Compound & Symmetry & Functional & Result & expt. \\
\hline
Ca$_6$TaO$_8$ & No. 225 & DFT-r2SCAN & Ta 5d electron count per atom (filled states) 2.7; band center ε_5d − E$_F$ of occupied Ta states -6.95 eV; O 2p electron count per atom (filled states) 5.3; band center ε_2p − E$_F$ of occupied O states -6.24 eV & - \\
Ca2Rh3Bi & R-3m & DFT-r2SCAN & reflectivity (450 nm) 48 %; reflectivity (550 nm) 58 %; reflectivity (633 nm) 66 %; reflectivity (650 nm) 67 % & - \\
Li$_2$GeMo$_3$O$_8$ & No. 186 & r²SCAN+U & volume per atom 10 Å^3/atom & volume = 10.13 Å³/atom (293 K, diffraction) \\
KNaMnCl$_4$ & No. 11 & r²SCAN+U+rVV10 & nearest-neighbour Mn–Cl distance 2.33 angstrom; nearest-neighbour Na–Cl distance 2.79 angstrom; nearest-neighbour K–Cl distance 3.00 angstrom & - \\
C$_{10}$H$_8$N$_2$O$_4$ & No. 15 & r²SCAN+rVV10 & splitting of the top two valence bands 0.00 eV & - \\
V$_2$WTe$_6$ & No. 12 & r²SCAN+rVV10 & elastic stiffness constant C$_{46}$ 10.5 GPa & - \\
Y$_2$GaS & No. 63 & DFT-r2SCAN & interband contribution to ε$_2$ at 0.5 eV 29; interband contribution to ε$_2$ at 0.75 eV 35; interband contribution to ε$_2$ at 1 eV 27; interband contribution to ε$_2$ at 1.25 eV 24; interband contribution to ε$_2$ at 1.5 eV 16; interband contribution to ε$_2$ at 2 eV 9.4 & - \\
Sc$_2$TaN$_3$ & No. 62 & DFT-r2SCAN & formation energy per atom -1.9 eV atom⁻¹ & - \\
Sr$_2$Pt$_4$GaGe$_3$ & No. 115 & DFT-r2SCAN & unscreened Drude plasma frequency ħω_p 4.58 eV; lowest principal unscreened plasma frequency 3.15 eV; lowest-energy plasmon 13.83 eV; −Re(ε)/Im(ε) at a wavelength of 633 nm 0.56; fraction of incident sunlight absorbed by an opaque specimen 36 %; visible light transmittance of a 10 nm film 36 % & - \\
Y$_2$Ni$_3$AgGe$_4$ & No. 115 & DFT-r2SCAN & width of the hyperbolic frequency range 0.00 eV; average interband ε₂ between 800 and 2500 nm 27 & - \\
K$_3$La$_3$HfSe$_8$ & No. 166 & r²SCAN+rVV10 & computed lowest direct bandgap 2.10 eV; computed E$_{gap}$ with SO coupling 1.96 eV & - \\
HfZrSi & No. 189 & DFT-r2SCAN & reflectivity (450 nm) 40 %; reflectivity (550 nm) 61 %; reflectivity (633 nm) 61 %; reflectivity (650 nm) 60 % & - \\
Fe6RhIr & P4/mmm & DFT-r2SCAN & Rh-site μ$_{spin}$ magnitude (incl. SOC) 1.04 Bohr magnetons; Ir-site μ$_{spin}$ magnitude (incl. SOC) 0.82 Bohr magnetons; total spin moment (SOC included) 19.07 μB per formula unit & - \\
Zn2InSn2 & P4/mbm & DFT-r2SCAN & ε′(633 nm) -45; ε″(633 nm) 22 & - \\
Y$_6$Ag$_{16}$Al$_7$ & No. 225 & DFT-r2SCAN & unscreened Drude plasma frequency ħω_p 2.12 eV; lowest-energy plasmon 11.02 eV; −Re(ε)/Im(ε) at a wavelength of 633 nm 0.78; fraction of incident sunlight absorbed by an opaque specimen 35 %; visible light transmittance of a 10 nm film 34 %; average interband ε₂ between 800 and 2500 nm 54 & - \\
CaMg$_2$Co$_9$ & No. 166 & DFT-r2SCAN & volume per atom 14 Å^3/atom & - \\